{"formula": "rocksalt silver bromide", "sg": "Fm-3m, No. 225", "measured": "band gap 2.8 eV (probably from optical gap)", "xc": "DFT-HSE06", "calculated band gap [eV]": 2.03}
{"formula": "rocksalt cadmium sulphide", "sg": "Fm-3m, No. 225", "measured": "CdS (greenockite, P63mc): band gap 2.4 eV", "xc": "HSEsol", "calculated band gap [eV]": 1.08}
{"formula": "rhombohedral Hf3Zr2C2N3", "sg": "R3m, No. 160", "case": "-0.8% (0001) biaxial strain", "xc": "PW91", "calculated band gap [eV]": 0.00}
{"formula": "hexagonal WMoSe4", "sg": "P-6m2, No. 187", "measured": "Mo0.5W0.5Se2 (monolayer, P63/mmc): optical gap 1.57 eV (monolayer, 300 K, photoluminescence)", "xc": "HSE06@PBE", "calculated band gap [eV]": 1.32}
{"formula": "tetragonal Ba2PbP2", "sg": "P-4m2, No. 115", "xc": "RPBE", "calculated band gap [eV]": 0.00}
{"formula": "hexagonal RbCdI3", "sg": "P63mc, No. 186", "xc": "HSE06@PBE", "calculated band gap [eV]": 2.76}
{"formula": "trigonal CdBe2N2", "sg": "P-3m1, No. 164", "case": "lattice fixed to that of MgBe2N2", "xc": "HSE06@PBE", "calculated band gap [eV]": 4.00}
{"formula": "cubic lead iron tantalate", "sg": "Fm-3m, No. 225", "case": "uniaxial strain ε = +2% along [111]", "xc": "r2SCAN0", "remark": "not the ground state", "calculated band gap [eV]": 4.17}
{"formula": "vacancy-ordered double perovskite cesium tellurium chloride", "sg": "Fm-3m, No. 225", "case": "+2% (001) biaxial strain", "measured": "unstrained Cs2TeCl6 (Fm-3m): optical gap 3.15 eV (powder, 300 K, UV-vis absorption)", "xc": "GW (G0W0@PBE)", "calculated band gap [eV]": 4.35}
{"formula": "orthorhombic NbV", "sg": "Cmmm, No. 65", "case": "+1.2% (010) biaxial strain", "xc": "LAK", "calculated band gap [eV]": 0.00}
{"formula": "trigonal In2GaAlP4", "sg": "P3m1, No. 156", "measured": "Al0.25Ga0.25In0.5P (alloy, F-43m): band gap 2.25 eV (disordered alloy, at direct-indirect crossover composition)", "xc": "DFT-PBE", "calculated band gap [eV]": 0.68}
{"formula": "tetragonal BaCaHf2O6", "sg": "P4mm, No. 99", "case": "ordered P4mm structure with 67% unlike-atom pairs", "xc": "DFT (LDA)", "calculated band gap [eV]": 3.41}
{"formula": "Se3Cl2", "sg": "P21/c", "xc": "PBEsol+D3(BJ)", "calculated band gap [eV]": 1.52}
{"formula": "MgZnHgTe3", "sg": "Imm2", "xc": "PBE0@PBE", "calculated band gap [eV]": 2.12}
{"formula": "cubic GeHfO3", "sg": "Pm-3m, No. 221", "xc": "HSEsol", "calculated band gap [eV]": 2.43}
{"formula": "trigonal CdZn3S4", "sg": "P3m1, No. 156", "measured": "Cd0.25Zn0.75S (alloy, P63mc): band gap 3.2 eV (film, optical absorption)", "xc": "HSE06@PBE", "calculated band gap [eV]": 2.69}